Calculated properties

BaSrTi$_2$O$_6$ (space group No. 99) (+1.2% uniaxial strain parallel to [100]) was studied in DFT (PBE) (remark: without LO-TO splitting), where its highest phonon wavenumber at q = 0 (without LO–TO splitting) equals 767 1/cm.
Within SevenNet-0 (machine-learned potential), Ti$_2$W$_2$Co$_5$Ni (space group No. 123) (remark: without LO-TO splitting) is found to have a highest phonon wavenumber at q = 0 (without LO–TO splitting) of 270 1/cm.
Within DFT (PBEsol), FeAs (space group No. 194) (remark: not the ground state; without LO-TO splitting) is found to have a highest phonon wavenumber at q = 0 (without LO–TO splitting) of 299 1/cm.
Ni$_3$Cu$_3$Sn$_2$ (space group No. 6) was studied in MACE-MPA-0 (machine-learned potential) (remark: without LO-TO splitting), where its highest phonon wavenumber at q = 0 (without LO–TO splitting) equals 218 1/cm.
In the lab, Si0.5Ge0.5 (diamond-type random alloy, Fd-3m) shows a highest zone-centre phonon of 490 cm⁻¹ (film, 300 K, Raman scattering). Within SevenNet-l3i5 (machine-learned potential), SiGe (space group R-3m) (+2% biaxial strain in the (0001) plane) (remark: without LO-TO splitting) is found to have a highest phonon wavenumber at q = 0 (without LO–TO splitting) of 440 1/cm.
Within EAM (force field), Fe2Pt3PdNi2 (space group Pmm2) (remark: without LO-TO splitting) is found to have a highest phonon wavenumber at q = 0 (without LO–TO splitting) of 251 1/cm.
Mg$_2$ZnO$_3$ (space group No. 139) (-1.6% uniaxial strain parallel to [100]) was studied in SevenNet-0 (machine-learned potential) (remark: without LO-TO splitting), where its highest phonon wavenumber at q = 0 (without LO–TO splitting) equals 546 1/cm.
Within DFT (PBEsol), CuNi3 (space group Pm-3m) (remark: without LO-TO splitting) is found to have a highest phonon wavenumber at q = 0 (without LO–TO splitting) of 294 1/cm.
K$_4$MnPtF$_{12}$ (space group No. 166) was studied in PET-OMat-S (machine-learned potential) (remark: without LO-TO splitting), where its highest phonon wavenumber at q = 0 (without LO–TO splitting) equals 632 1/cm.
Pb$_2$HfSnO$_6$ (space group No. 99) was studied in MACE-MPA-0 (machine-learned potential) (remark: without LO-TO splitting), where its highest phonon wavenumber at q = 0 (without LO–TO splitting) equals 694 1/cm.
Measurements on unstrained Li2O (antifluorite, Fm-3m) find a highest zone-centre phonon of 520 cm⁻¹ (powder, Raman spectroscopy). Within WC, Li2O (space group Fm-3m) (+3.6% biaxial strain in the (110) plane) (remark: without LO-TO splitting) is found to have a highest phonon wavenumber at q = 0 (without LO–TO splitting) of 516 1/cm.
Within MACE-MPA-0 (machine-learned potential), ScBiO$_2$S (space group No. 107) (remark: without LO-TO splitting) is found to have a highest phonon wavenumber at q = 0 (without LO–TO splitting) of 517 1/cm.
YAg$_2$ (space group No. 139) was studied in DFT (PBE) (remark: without LO-TO splitting), where its highest phonon wavenumber at q = 0 (without LO–TO splitting) equals 164 1/cm.
In$_2$AsSb (space group No. 156) (ε$_{biax}$ = +2% in the (0001) plane) was studied in DFT (PBE) (remark: without LO-TO splitting), where its highest phonon wavenumber at q = 0 (without LO–TO splitting) equals 189 1/cm.
EuSrSe2 (space group P4/mmm) was studied in SevenNet-0 (machine-learned potential) (remark: without LO-TO splitting), where its highest phonon wavenumber at q = 0 (without LO–TO splitting) equals 132 1/cm.
Within SevenNet-l3i5 (machine-learned potential), MoWO$_4$ (space group No. 7) (remark: doubtful: it relaxed to a cell whose proportions differ from the given one's by over 8%; without LO-TO splitting) is found to have a highest phonon wavenumber at q = 0 (without LO–TO splitting) of 660 1/cm.
CdHgSe$_2$ (space group No. 156) (-1.2% uniaxial strain parallel to [1$\bar{1}$00]) was studied in Stillinger-Weber (force field) (remark: without LO-TO splitting), where its highest phonon wavenumber at q = 0 (without LO–TO splitting) equals 250 1/cm.
Within DFT (PBE), Ga$_5$AlN$_6$ (space group No. 156) (-3.6% biaxial (10$\bar{1}$0) strain at constant perpendicular cell length) (remark: without LO-TO splitting) is found to have a highest phonon wavenumber at q = 0 (without LO–TO splitting) of 824 1/cm.
Within DFT (PBE), K$_2$TaNbO$_6$ (space group No. 225) (remark: without LO-TO splitting) is found to have a highest phonon wavenumber at q = 0 (without LO–TO splitting) of 867 1/cm.
cubic perovskite CaSnO3 (space group Pm-3m) was studied in PET-OMat-S (machine-learned potential) (remark: without LO-TO splitting), where its highest phonon wavenumber at q = 0 (without LO–TO splitting) equals 706 1/cm.
Within DFT (PBE), L12 TiZn3 (space group Pm-3m) (on the lattice of VZn3) (remark: without LO-TO splitting) is found to have a highest phonon wavenumber at q = 0 (without LO–TO splitting) of 282 1/cm.
Experiment gives InN (F-43m) a highest zone-centre phonon of 457 cm⁻¹ (film, Raman scattering). hexagonal InN was studied in MACE-MPA-0 (machine-learned potential) (remark: without LO-TO splitting), where its highest phonon wavenumber at q = 0 (without LO–TO splitting) equals 550 1/cm.
D019 Ti$_3$Ga (space group No. 194) (ε$_{biax}$ = -0.75% in the (0001) plane) was studied in PET-OMat-S (machine-learned potential) (remark: without LO-TO splitting), where its highest phonon wavenumber at q = 0 (without LO–TO splitting) equals 278 1/cm.
AgCu$_2$Co (space group No. 187) was studied in EAM (force field) (remark: without LO-TO splitting), where its highest phonon wavenumber at q = 0 (without LO–TO splitting) equals 264 1/cm.